DFT results

GeO₆Ti₂ (P4₂/mnm) by r2SCAN => high-frequency dielectric constant ε_∞ 5.96, min. optical phonon freq. (Γ point) -36 cm-1, highest Γ-point phonon frequency including LO–TO splitting 815 cm-1
Li₂N₂Ti (P-3m1) by r2SCAN => high-frequency dielectric constant ε_∞ 8.83, min. optical phonon freq. (Γ point) 112 cm-1, highest Γ-point phonon frequency including LO–TO splitting 738 cm-1, mean wavenumber of the polar vibrational modes 114 cm-1
B₃₆CCa₃Si₉ (R3m) by r2SCAN => high-frequency dielectric constant ε_∞ 8.78, min. optical phonon freq. (Γ point) 169 cm-1, highest Γ-point phonon frequency including LO–TO splitting 1060 cm-1, mean wavenumber of the polar vibrational modes 226 cm-1
Mo₅O₈Sr (P2₁/c) by HSE06 => high-frequency dielectric constant ε_∞ 10.20, min. optical phonon freq. (Γ point) 86 cm-1, highest Γ-point phonon frequency including LO–TO splitting 768 cm-1
RaSrTi2O6 (P4/mmm) by r²SCANh => high-frequency dielectric constant ε_∞ 5.50, min. optical phonon freq. (Γ point) -229 cm-1, highest Γ-point phonon frequency including LO–TO splitting 803 cm-1
CaFeOSe (Pnma) by HSE06, on the structure from r²SCAN => high-frequency dielectric constant ε_∞ 4.91
DyTaO4 (P2/c) by r²SCAN0 => high-frequency dielectric constant ε_∞ 3.95, min. optical phonon freq. (Γ point) 113 cm-1, highest Γ-point phonon frequency including LO–TO splitting 863 cm-1 [observed: electronic permittivity 4.66 (M'-type fergusonite, P2/a, ceramic, 300 K, infrared reflectivity fit)]
KNaMg2Si4O10F2 (C2/m) by r2SCAN => high-frequency dielectric constant ε_∞ 2.37, min. optical phonon freq. (Γ point) 75 cm-1, highest Γ-point phonon frequency including LO–TO splitting 1148 cm-1
BaCaF4 (Cmc21) by r2SCAN => high-frequency dielectric constant ε_∞ 2.20
MgMo₂O₅ (Cmcm) by HSE06, on the structure from r²SCAN+U => high-frequency dielectric constant ε_∞ 4.76
AsBi₃Te₆ (R3m) by r2SCAN => high-frequency dielectric constant ε_∞ 27.95
chalcopyrite ZnSiAs2 (I-42d) by r²SCANh => high-frequency dielectric constant ε_∞ 10.21, min. optical phonon freq. (Γ point) 83 cm-1, highest Γ-point phonon frequency including LO–TO splitting 417 cm-1 [observed: electronic permittivity 10.308 (in the basal plane)]